cadmium(II) telluride (CdTe), -3% axial strain in the [111] direction / GGA-PBEsol / hole effective mass mh* harmonically averaged over directions 0.163 m_e / energy difference ΔE with respect to the unstrained lattice 5.125 meV/atom / uniaxial stress (+ tensile, − compressive) -1.488 GPa; vs experiment: unstrained CdTe (F-43m): hole mass 0.72 mₑ (of the heavy hole)
Ti3AlC in Pm-3m, no. 221 / GGA-PBEsol / mean density of states in a window of roughly ±0.4 eV centred on EF 0.640 states/eV per atom / GH 109.0 GPa / VRH-averaged elastic modulus E 267.5 GPa / C11 348.3 GPa / C12 71.10 GPa / C44 92.75 GPa; vs experiment: shear modulus 83.4 GPa (powder), Young's modulus 208.9 GPa (powder)